cubic Zn4TaZr [No. 216]; MACE-MPA-0 (machine-learned potential) (remark: without LO-TO splitting); maximum zone-center phonon frequency (no LO-TO splitting): 250 cm-1
delafossite CuLaO2 [No. 166], uniaxial strain ε = +1% along [11-20]; WC (remark: without LO-TO splitting); maximum zone-center phonon frequency (no LO-TO splitting): 642 cm-1; vs experiment: unstrained CuLaO2 (3-layer polytype, R-3m): highest zone-centre phonon 652 cm⁻¹ (powder, Raman)
orthorhombic Bi2OTe2 [No. 36]; r²SCAN (remark: without LO-TO splitting); maximum zone-center phonon frequency (no LO-TO splitting): 489 cm-1
tetragonal K2TeO4 [No. 121]; SevenNet-0+D3(BJ) (machine-learned potential) (remark: without LO-TO splitting); maximum zone-center phonon frequency (no LO-TO splitting): 770 cm-1
orthorhombic ordered Hg0.25Mg0.75Te [No. 38], uniaxial strain ε = +1% along [001]; GGA-PBEsol (remark: without LO-TO splitting); maximum zone-center phonon frequency (no LO-TO splitting): 276 cm-1
hexagonal Nb2Ta3CN4 [No. 187]; GGA-PBEsol (remark: without LO-TO splitting); maximum zone-center phonon frequency (no LO-TO splitting): 683 cm-1
rhombohedral InLu2S [No. 166]; GGA-PBEsol (remark: without LO-TO splitting); maximum zone-center phonon frequency (no LO-TO splitting): 317 cm-1
trigonal Zn2LaBaSb2 [No. 164]; PET-MAD-S 1.6 (machine-learned potential) (remark: without LO-TO splitting); maximum zone-center phonon frequency (no LO-TO splitting): 171 cm-1
orthorhombic BeCaBaSb2 [No. 36]; PET-OMat-S (machine-learned potential) (remark: without LO-TO splitting); maximum zone-center phonon frequency (no LO-TO splitting): 343 cm-1
trigonal Mo2AlRbO8 [No. 164]; r²SCAN (remark: without LO-TO splitting); maximum zone-center phonon frequency (no LO-TO splitting): 1016 cm-1
GeBiTe2Se [C2], -1% biaxial strain in the (001) plane; r2SCAN+D3(BJ) (remark: without LO-TO splitting); maximum zone-center phonon frequency (no LO-TO splitting): 300 cm-1
delafossite InAgO2, uniaxially strained by +2.4% along [1-100], zero transverse strain; DFT-LDA (remark: without LO-TO splitting); maximum zone-center phonon frequency (no LO-TO splitting): 611 cm-1; vs experiment: unstrained InAgO2 (3-layer polytype, R-3m): highest zone-centre phonon 614 cm⁻¹ (powder, Raman)
CaTeF6 [Fm-3m]; SevenNet-0 (machine-learned potential) (remark: without LO-TO splitting); maximum zone-center phonon frequency (no LO-TO splitting): 519 cm-1
rhombohedral AlGaO3 [No. 160], at p = 1 GPa; r2SCAN+D3(BJ) (remark: without LO-TO splitting); maximum zone-center phonon frequency (no LO-TO splitting): 792 cm-1
C11b Cr2Al [I4/mmm], -1% uniaxial strain along [100]; PET-OMat-S (machine-learned potential) (remark: without LO-TO splitting); maximum zone-center phonon frequency (no LO-TO splitting): 373 cm-1
tetragonal Ga2V2Y [No. 139], at p = 5 GPa; r²SCAN (remark: without LO-TO splitting); maximum zone-center phonon frequency (no LO-TO splitting): 291 cm-1